DFT results

Task: estimate the MS2 result for LiIn [Fd-3m].
Answer: bulk modulus 39 GPa
When it is measured, the bulk modulus is 47 GPa.

Q: What does revTPSS give for PdH [Fm-3m]?
A: The bulk modulus is 201 GPa.
Measurements on it find a bulk modulus of 159 GPa (X-ray diffraction to 100 GPa).